{"formula": "Fe3Pt2", "sg": "I4/mmm, #139", "xc": "PET-OMat-S (machine-learned potential)", "V/N [Å³ per atom]": 14}
{"formula": "ordered Cd0.4Zn0.6S0.8Te0.2", "sg": "R3m, #160", "xc": "PW91", "V/N [Å³ per atom]": 24}
{"formula": "ordered In0.5Ga0.5As0.5Sb0.5", "sg": "Pmm2, #25", "xc": "WC", "V/N [Å³ per atom]": 29}
{"formula": "ordered MoS1.5Se0.25Te0.25", "sg": "Pm, #6", "case": "at 8 GPa", "xc": "GFN1-xTB (tight binding)", "V/N [Å³ per atom]": 17}
{"formula": "MgSnAs2", "sg": "R3m, #160", "case": "-0.75% uniaxial strain along [11-20]", "xc": "PBE", "V/N [Å³ per atom]": 29}
{"formula": "CuAlCr4S8", "sg": "F-43m", "case": "-0.5% biaxial strain in the (111) plane", "xc": "PBE", "V/N [Å³ per atom]": 18}
{"formula": "HfSnS3Se", "sg": "Cm", "case": "-2% biaxial strain in the (001) plane", "xc": "PBE+D3(BJ)", "V/N [Å³ per atom]": 22}
{"formula": "NiRu", "sg": "Pm-3m", "case": "at 1.5 GPa", "xc": "SevenNet-0 (machine-learned potential)", "V/N [Å³ per atom]": 12}
{"formula": "InAuO", "sg": "Cmme, #67", "xc": "PBE+D3", "V/N [Å³ per atom]": 21}
{"formula": "ordered Mg0.25Cd0.75S0.5Se0.5", "sg": "Cm, #8", "case": "-2% biaxial strain in the (001) plane", "xc": "SevenNet-l3i5+D3(BJ) (machine-learned potential)", "V/N [Å³ per atom]": 26}
{"formula": "ordered In0.5Ga1.5O3", "sg": "Cm, #8", "case": "+2.25% uniaxial strain along [010]", "xc": "SevenNet-0 (machine-learned potential)", "V/N [Å³ per atom]": 12}
{"formula": "tetragonal SrC2", "sg": "I4/mmm", "xc": "MACE-MPA-0 (machine-learned potential)", "V/N [Å³ per atom]": 19, "measured": "volume = 19.09 Å³/atom (diffraction)"}
{"formula": "Ca2AuGaO4", "sg": "P4/mmm", "xc": "MACE-MPA-0 (machine-learned potential)", "V/N [Å³ per atom]": 14}
{"formula": "MgZr", "sg": "P-6m2, #187", "xc": "PBE", "V/N [Å³ per atom]": 22}
{"formula": "ordered ZnS0.5Se0.5", "sg": "P-6m2, #187", "case": "at 4 GPa", "xc": "PBEsol", "V/N [Å³ per atom]": 17}
{"formula": "LaAgCoGe2", "sg": "I-4m2", "xc": "PET-OMat-S (machine-learned potential)", "V/N [Å³ per atom]": 19}
{"formula": "B3N2P", "sg": "Imm2, #44", "case": "+0.8% uniaxial strain along [100]", "xc": "GFN1-xTB (tight binding)", "V/N [Å³ per atom]": 8}
{"formula": "TiMn2", "sg": "P63/mmc", "xc": "MACE-MPA-0 (machine-learned potential)", "V/N [Å³ per atom]": 13, "measured": "volume = 13.27 Å³/atom (diffraction)"}
{"formula": "Sn3GeO8", "sg": "Immm", "case": "+0.75% uniaxial strain along [010]", "xc": "rigid-ion Morse (force field)", "V/N [Å³ per atom]": 11}
{"formula": "alpha-Ge", "xc": "SCAN", "V/N [Å³ per atom]": 23, "measured": "volume = 22.64 Å³/atom (298 K, diffraction)"}
{"formula": "ideal beta-cristobalite SiO2", "case": "+0.5% biaxial strain in the (111) plane", "xc": "Tersoff (force field)", "V/N [Å³ per atom]": 18, "measured": "unstrained SiO2 (Fd-3m): volume = 15.04 Å³/atom (diffraction)"}
{"formula": "LuFe6Ge3Si3", "sg": "P-6m2", "case": "+0.8% uniaxial strain along [0001]", "xc": "PBEsol", "V/N [Å³ per atom]": 13}
{"formula": "Cu2BiSb", "sg": "P-6m2", "case": "-2% biaxial strain in the (0001) plane", "xc": "PET-OMAD-S (machine-learned potential)", "V/N [Å³ per atom]": 19}
{"formula": "Hg2Cd4Se3Te3", "sg": "P3m1, #156", "xc": "RPBE+D4+SOC", "V/N [Å³ per atom]": 32}